With vdW-DF2, we obtain for Mg2GdAg [I4/mmm] (at 4.5 GPa) a computed energy band gap of 0.00 eV.
Calculations on MoCo3B2 [P6/mmm] with HSE06 hybrid DFT yield a computed energy band gap of 0.00 eV.
Calculations on CrSiO3 [Pmma] (on the lattice of ZnSiO3) with r2SCAN meta-GGA yield a computed energy band gap of 1.41 eV.
When unstrained NiMoO4 (monoclinic alpha-NiMoO4, C2/m) is measured, the band gap is 2.35 eV (powder, UV-Vis absorption). Calculations on α-NiMoO4 [C2/m] (+1.6% biaxial strain in the (100) plane) with B3PW91 yield a computed energy band gap of 4.34 eV.
Calculations on AgPd2Zn [Fm-3m] (started as I4/mmm) with HSE06 hybrid DFT yield a computed energy band gap of 0.00 eV.
Calculations on SrMg2P2O8 [R-3] (on the lattice of SrMg2As2O8) with B1WC yield a computed energy band gap of 6.46 eV.
With HISS, we obtain for Sr2IrRhZn4 [Amm2] (+2.25% shear strain between [001] and [100]) a computed energy band gap of 0.00 eV.
With HSE06 hybrid DFT, we obtain for Y2MnCu4As3 [P-4m2] a computed energy band gap of 0.00 eV.
As measured, unstrained VO2 (phase not stated) has an optical gap of 0.6 eV (semiconducting low-temperature phase, approximate, gradual absorption edge, optical absorption). With HISS, we obtain for VO2 [C2/m] (on the lattice of MnO2) (remark: doubtful) a computed energy band gap of 1.70 eV.
With GGA-PBEsol, we obtain for TiMnCo4 [F-43m] (+3% biaxial strain in the (001) plane, other dimensions held) a computed energy band gap of 0.00 eV.
With rVV10, we obtain for PtZrVTe6 [Cm] a computed energy band gap of 0.00 eV.
With HSE06 hybrid DFT, we obtain for NbVInC [P-3m1] a computed energy band gap of 0.00 eV.
With r2SCAN meta-GGA, we obtain for ScRh2NiB [P4/mmm] a computed energy band gap of 0.00 eV.
With HSE06 hybrid DFT, we obtain for NiTa2Se6 [C2/m] (at 2 GPa) a computed energy band gap of 0.00 eV.
With r2SCAN+rVV10, we obtain for InSbSe [Cm] a computed energy band gap of 1.19 eV.
Calculations on ZrTi2N3 [I4/mmm] (-2.25% uniaxial strain along [110], other dimensions held) with GGA-PBEsol yield a computed energy band gap of 0.00 eV.